Calculated properties

At the rSCAN level, a sheet of NiSnO2Cl2 (+1.5% uniaxial strain along a shortest lattice vector) (remark: doubtful) shows an E_vac − E_VBM of 4.8 eV. At the AM05 level, wurtzite BeTe (#186) shows a wavenumber of the lowest-lying optical phonon at the Brillouin zone centre (negative if imaginary) of 65.47 1/cm. At the B3LYP level, Ho₂O₂S (#164) shows a net spin moment of 1.6 μ_B/atom. Experimentally, BN (hexagonal (layered), P63/mmc) has a smallest direct gap of 6.42 eV (film, 300 K, photocurrent excitation spectroscopy). At the DFT (LDA) level, h-BN (P63/mmc) (-2.4% uniaxial strain along [1-100], other dimensions held) shows a calculated minimum direct band gap of 3.510 eV.